Computed values

* Zn$_5$Al$_2$ (No. 139), pressure: 2.5 GPa: GGA-PBEsol volume 14.9 Å³ per atom
* Fe6Pt5Ni (Immm), +1% biaxial strain in the (100) plane: r²SCAN volume 13.6 Å³ per atom
* Cd$_2$GeSe$_4$ (No. 39): PET-OMAD-S (machine-learned potential) volume 26.0 Å³ per atom
* MoRu$_4$Co$_3$ (No. 35), pressure: 3 GPa: GGA-PBEsol volume 12.3 Å³ per atom
* Sr$_2$Ta$_3$O$_8$ (No. 12): GGA-PBEsol volume 14.2 Å³ per atom
* Zr6FeSb2 (P-62m): HSE volume 21.0 Å³ per atom
* Mo3Al2C (P4132), +1.5% biaxial strain in the (110) plane: r²SCAN volume 13.7 Å³ per atom
* Al$_2$STe$_2$ (No. 44): optB88-vdW volume 29.8 Å³ per atom
* Co$_3$Pd$_5$ (No. 10): GGA-PBEsol (remark: not the ground state) volume 13.2 Å³ per atom
* K$_2$SnAs$_2$ (No. 72), uniaxial [010] strain of -1.6%: CHGNet 0.3.0+D3(BJ) (machine-learned potential) volume 31.3 Å³ per atom
* HfFe$_4$Al$_8$ (No. 139), pressure: 2.5 GPa: r²SCAN (remark: doubtful) volume 13.7 Å³ per atom
* Si$_2$H$_2$Cl$_4$ (No. 14), uniaxial [001] strain of +1%: rVV10 volume 22.4 Å³ per atom
* NaScO$_2$ (No. 166): B3LYP volume 14.3 Å³ per atom [experiment: volume = 11.77 Å³/atom (diffraction)]
* double perovskite Sr$_2$CoNbO$_6$ (No. 225): vdW-DF3-opt2 volume 11.7 Å³ per atom
* GaAlN$_2$ (No. 186): r2SCAN+D3(BJ) volume 10.4 Å³ per atom
* B2 SnTe, pressure: 2 GPa: GGA-PBEsol volume 26.7 Å³ per atom [experiment: SnTe (Fm-3m) at ambient pressure: volume = 31.11 Å³/atom (diffraction)]